When hafnium tantalum aluminum carbide (HfTaAlC) (P63mc, no. 186) is calculated with r2SCAN, the volume is 15.2 Å³ per atom. We ran PBEsol on barium strontium titanium oxide (Ba2SrTi3O9) (Amm2, no. 38) (-1.5% (001) biaxial strain) and found that its volume is 12.1 Å³ per atom. When lead tin oxide (Pb3SnO4) (Pm, no. 6) (+2% (001) biaxial strain) is calculated with rev-vdW-DF2, the volume is 19.8 Å³ per atom. We ran GFN1-xTB (tight binding) on TiO2 (anatase) (-2.4% (001) biaxial strain) and found that its volume is 10.1 Å³ per atom. In the lab, unstrained TiO2 (I41/amd) shows a volume of 11.35 Å³/atom (298 K, diffraction). When the Ru-Pd-Zn compound RuPdZn2 (Pmm2, no. 25) (-0.5% (010) biaxial strain) is calculated with LDA, the volume is 13.3 Å³ per atom. When scandium indium oxide (ScInO3) (R3c, no. 161) is calculated with SevenNet-l3i5 (machine-learned potential), the volume is 12.6 Å³ per atom. We ran PBEsol on Pb2Cs2ClBr5 (Fmm2, no. 42) and found that its volume is 38.2 Å³ per atom. When MgZnO2 (R-3m) is calculated with PBE, the volume is 9.9 Å³ per atom. We ran PBE on Ti2Nb2CN (Pm, no. 6) and found that its volume is 13.3 Å³ per atom. We ran PET-OMat-S (machine-learned potential) on calcium palladium arsenide (CaPd2As2) (I4/mmm, no. 139) (-1.5% (001) biaxial strain) and found that its volume is 19.2 Å³ per atom. We ran PBEsol on potassium lanthanum ruthenium oxide (KLaRu2O6) (Imm2, no. 44) and found that its volume is 11.9 Å³ per atom. We ran PBEsol on 15R-ZnS (relaxed from R3m polymorph 2) and found that its volume is 19.2 Å³ per atom. Experiment gives ZnS (R3m) a volume of 19.85 Å³/atom (15-layer polytype, diffraction). We ran PET-OMat-S (machine-learned potential) on indium gallium phosphide (InGaP2) (Cm, no. 8) (+0.5% (001) biaxial strain) and found that its volume is 23.7 Å³ per atom. When In8Se7S (P3m1) is calculated with PET-MAD-S 1.6+D3(BJ) (machine-learned potential), the volume is 28.9 Å³ per atom. When LiO4I (I41/a) is calculated with PBEsol+D3, the volume is 11.8 Å³ per atom. Measurements on LiO4I (P21/c) find a volume of 14.40 Å³/atom (diffraction). We ran PBE+D3(BJ) on zirconium sulfide (ZrS2) (I41/amd, no. 141) and found that its volume is 22.8 Å³ per atom. We ran PBEsol on RbNaCO3 (P3m1) (-0.5% uniaxial strain along [0001]) and found that its volume is 15.8 Å³ per atom. When LiZn2 (P6/mmm) is calculated with revPBE, the volume is 15.6 Å³ per atom. When rubidium cobalt nickel fluoride (Rb2CoNi3F10) (P-1, no. 2) is calculated with PBE+U, the volume is 15.4 Å³ per atom. When D023-Ga3Zr (I4/mmm, no. 139) is calculated with LDA, the volume is 16.3 Å³ per atom. We ran PBE+D3(BJ) on MoVS4 (P-6m2) (-0.8% biaxial strain in the (0001) plane) and found that its volume is 16.6 Å³ per atom. We ran PET-OMAD-S (machine-learned potential) on the Ni-Au-Mg compound NiAuMg2 (P4/mmm, no. 123) (-1% (110) biaxial strain) (remark: doubtful: it relaxed to a cell whose proportions differ from the given one's by over 8%) and found that its volume is 15.4 Å³ per atom. We ran PBE on simple cubic Sn and found that its volume is 29.5 Å³ per atom. Measurements on Sn (I41/amd) find a volume of 27.06 Å³/atom (298 K, diffraction). We ran LDA on rocksalt GeS (Fm-3m, no. 225) (under an applied pressure of 5 GPa) and found that its volume is 17.4 Å³ per atom. In experiments on GeS (Pnma) at ambient pressure, the volume is 20.54 Å³/atom (diffraction).